First-principles data

- Tl2MnCl5Br in I4mm: PBEsol (remark: without LO-TO splitting) top zone-centre optical mode 344 1/cm
- CsAgI2 in P4/nmm: PBEsol minimum optical phonon frequency ω_min at the Γ point (imaginary modes negative) 17.89 1/cm, ε∞ (isotropic average) 4.301, direction-averaged n(0) 2.074, refractive index difference ne − no -0.115
- ordered AuBr0.5I0.5 in P-42_1m, at 0.5 GPa: r2SCAN+D3(BJ) atomic volume 29 Å³/atom
- ZrNbAs in I4/mmm, -1.6% biaxial strain in the (001) plane: TM (remark: doubtful) strain-induced change in total energy 9.340 meV per atom
- A15 vanadium-gallium, -1.5% biaxial strain in the (001) plane: HSE06 D(E) averaged from about 0.2 eV below to about 0.2 eV above EF 0.742 states/eV per atom, strain-induced change in total energy -9.143 meV per atom, mean in-plane stress (negative in compression) 1.622 GPa
- BeSe in P-3m1: HSE06+D3(BJ) calculated band-gap energy 3.8 eV; vs measured: BeSe (F-43m): band gap 4.0 eV
- ZrZnBi in I4/mmm: PET-OMat-S (machine-learned potential) bulk modulus B0 61 GPa
- RbNiAsF6 in P3: r²SCAN minimum optical phonon frequency ω_min at the Γ point (imaginary modes negative) 62.67 1/cm
- Ga3NAs2 in P3m1, at 1.5 GPa: MS-PBEl D(E) averaged from about 0.2 eV below to about 0.2 eV above EF 0.089 states/eV per atom
- tungsten(IV) oxide (WO2) in R3m: rVV10 atomic volume 12 Å³/atom; vs measured: WO2 (P21/c): volume 11.09 Å³/atom (diffraction)
- Zn7S4Te3 in R3m: Stillinger-Weber (force field) bulk modulus B0 103 GPa
- CsTlTe in P3m1: PBEsol ε∞ (isotropic average) 7.160, direction-averaged n(0) 2.676
- MgRhZn in Amm2: PET-OMAD-S (machine-learned potential) atomic volume 14 Å³/atom
- L10 PdCu: r²SCAN formation energy from the elements -0.1 eV per atom; vs measured: PdCu (Pm-3m): formation enthalpy -25.3 kJ/mol, or -0.131 eV/atom
- K2Ag2ThS4 in C2/m: HSE06 (remark: doubtful) harmonic mean of the directional hole effective masses 0.848 m_0
- Sn3PtS6Se2 in P3m1, +2.4% uniaxial strain along [11-20]: r2SCAN+D3(BJ) strain-induced change in total energy 4.924 meV per atom, longitudinal stress in uniaxial tension (+) or compression (−) 2.839 GPa